With r2SCAN meta-GGA, we obtain for tetragonal GaNiCo2 (P4/mmm) (lattice fixed to that of Pt2NiGa) an elastic stiffness c12 of 28.29 GPa, an elastic stiffness c13 of 55.44 GPa, an elastic stiffness c33 of 99.30 GPa, an elastic stiffness c44 of 63.65 GPa, a highest spin moment of any atom of 1.853 μ_B and a Voigt-Reuss-Hill Poisson ratio ν_VRH of 0.234.

Calculations on cubic BiU (Pm-3m) with rVV10 yield an elastic stiffness c12 of 52.46 GPa, an elastic stiffness c44 of 22.90 GPa, a highest spin moment of any atom of 2.654 μ_B, a Voigt-Reuss-Hill Poisson ratio ν_VRH of 0.346, a longitudinal wave velocity of the polycrystalline aggregate of 2.806 km/s and a polycrystalline transverse sound velocity of 1.361 km/s. When BiU (Fm-3m) is measured, the ordered moment is 3 μB (for U).

With DFT-LDA, we obtain for rock-salt NpTe an elastic stiffness c12 of 1.28 GPa, an elastic stiffness c44 of 9.02 GPa, a highest spin moment of any atom of 3.800 μ_B and a Voigt-Reuss-Hill Poisson ratio ν_VRH of 0.313.

With r2SCAN meta-GGA, we obtain for tetragonal PtCoY2 (P4/mmm) (lattice fixed to that of Y2CoNi) an elastic stiffness c12 of 80.85 GPa, an elastic stiffness c13 of 77.52 GPa, an elastic stiffness c33 of 194.5 GPa, an elastic stiffness c44 of 52.56 GPa, a highest spin moment of any atom of 1.410 μ_B and a Voigt-Reuss-Hill Poisson ratio ν_VRH of 0.296.

With DFT (PBEsol), we obtain for gupeiite (Fe3Si) an elastic stiffness c12 of 184.6 GPa, an elastic stiffness c44 of 163.8 GPa, a highest spin moment of any atom of 2.485 μ_B and a Voigt-Reuss-Hill Poisson ratio ν_VRH of 0.288. Experiment gives it a C12 of 156.27 GPa (DO3), a C44 of 135 GPa (single crystal, 293 K, ultrasonic) and an ordered moment of 1.35 μB (DO3 ordered, for Fe, polarized neutron diffraction).

Calculations on NbMnGa (I4mm) with DFT (PBEsol) yield an elastic stiffness c12 of 121.8 GPa, an elastic stiffness c13 of 158.8 GPa, an elastic stiffness c33 of 231.3 GPa, an elastic stiffness c44 of 41.61 GPa, a highest spin moment of any atom of 0.194 μ_B and a Voigt-Reuss-Hill Poisson ratio ν_VRH of 0.368.

With DFT (PBEsol), we obtain for AlB2-type CrB2 an elastic stiffness c12 of 185.4 GPa, an elastic stiffness c13 of 218.9 GPa, an elastic stiffness c33 of 227.2 GPa, an elastic stiffness c44 of 183.6 GPa, a highest spin moment of any atom of 0.556 μ_B and a Voigt-Reuss-Hill Poisson ratio ν_VRH of 0.269. When it is measured, the C12 is 117.3 GPa (single crystal, 300 K, rectangular parallelepiped resonance), the C13 is 119.7 GPa (single crystal, 300 K, rectangular parallelepiped resonance), the C33 is 343.3 GPa (single crystal, 300 K, rectangular parallelepiped resonance), the C44 is 143.1 GPa (single crystal, 300 K, rectangular parallelepiped resonance), the ordered moment is 0.5 μB (hexagonal C32 (AlB2-type), single crystal, for Cr, neutron scattering) and the Poisson's ratio is 0.206 (single crystal, 300 K, rectangular parallelepiped resonance).

Calculations on UIrSb (F-43m) with r2SCAN meta-GGA yield an elastic stiffness c12 of 94.64 GPa, an elastic stiffness c44 of 33.21 GPa, a highest spin moment of any atom of 2.034 μ_B, a Voigt-Reuss-Hill Poisson ratio ν_VRH of 0.359, a longitudinal wave velocity of the polycrystalline aggregate of 3.815 km/s and a polycrystalline transverse sound velocity of 1.789 km/s.

Calculations on half-Heusler MnPtSn (F-43m) with DFT (PBEsol) yield an elastic stiffness c12 of 106.9 GPa, an elastic stiffness c44 of 34.87 GPa, a highest spin moment of any atom of 3.586 μ_B, a Voigt-Reuss-Hill Poisson ratio ν_VRH of 0.388, a longitudinal wave velocity of the polycrystalline aggregate of 3.891 km/s and a polycrystalline transverse sound velocity of 1.665 km/s. Experimentally, it has an ordered moment of 3.52 μB (cubic half-Heusler, for Mn, 2 K, powder neutron diffraction).

With DFT (PBEsol), we obtain for cubic InLi2Pr (Fm-3m) an elastic stiffness c12 of 20.37 GPa, an elastic stiffness c44 of 32.25 GPa, a highest spin moment of any atom of 2.051 μ_B, a Voigt-Reuss-Hill Poisson ratio ν_VRH of 0.190, a longitudinal wave velocity of the polycrystalline aggregate of 3.840 km/s and a polycrystalline transverse sound velocity of 2.376 km/s.

Calculations on cubic RhIrMnHf (F-43m) with r2SCAN meta-GGA yield an elastic stiffness c12 of 175.2 GPa, an elastic stiffness c44 of 109.9 GPa, a highest spin moment of any atom of 4.075 μ_B, a Voigt-Reuss-Hill Poisson ratio ν_VRH of 0.335, a longitudinal wave velocity of the polycrystalline aggregate of 4.684 km/s and a polycrystalline transverse sound velocity of 2.335 km/s.

Calculations on MnPt2Co (I4/mmm) with DFT (PBEsol) (remark: not the ground state) yield an elastic stiffness c12 of 176.6 GPa, an elastic stiffness c13 of 144.4 GPa, an elastic stiffness c33 of 319.4 GPa, an elastic stiffness c44 of 130.2 GPa, a highest spin moment of any atom of 3.173 μ_B and a Voigt-Reuss-Hill Poisson ratio ν_VRH of 0.277.

Calculations on FeCo2Ni (I-4m2) with DFT-LDA yield an elastic stiffness c12 of 200.8 GPa, an elastic stiffness c13 of 205.1 GPa, an elastic stiffness c33 of 343.5 GPa, an elastic stiffness c44 of 175.4 GPa, a highest spin moment of any atom of 2.445 μ_B and a magnetocrystalline anisotropy K per atom (K > 0 for an easy axis) of 0.038 meV/atom.

With r2SCAN meta-GGA, we obtain for cubic CuCoIrTi (F-43m) (lattice fixed to that of TiIrCoAl) an elastic stiffness c12 of 167.6 GPa, an elastic stiffness c44 of 98.76 GPa, a highest spin moment of any atom of 1.500 μ_B and a Voigt-Reuss-Hill Poisson ratio ν_VRH of 0.381.

With r2SCAN meta-GGA, we obtain for tetragonal ZnMn (P4/mmm) (lattice fixed to that of MnAl) an elastic stiffness c12 of -27.61 GPa, an elastic stiffness c13 of 35.53 GPa, an elastic stiffness c33 of 80.22 GPa, an elastic stiffness c44 of 99.74 GPa, a highest spin moment of any atom of 3.609 μ_B and a Voigt-Reuss-Hill Poisson ratio ν_VRH of 0.064. In the lab, unstrained Mn0.50Zn0.50 (alloy, β1, CsCl type, Pm-3m) shows an ordered moment of 3.4 μB (for Mn, canted, total Mn moment, neutron diffraction).

With DFT-LDA, we obtain for tetragonal InFe2Hf (P4/mmm) an elastic stiffness c12 of 121.0 GPa, an elastic stiffness c13 of 152.1 GPa, an elastic stiffness c33 of 250.6 GPa, an elastic stiffness c44 of 100.6 GPa, a highest spin moment of any atom of 0.539 μ_B and a magnetocrystalline anisotropy K per atom (K > 0 for an easy axis) of 0.033 meV/atom.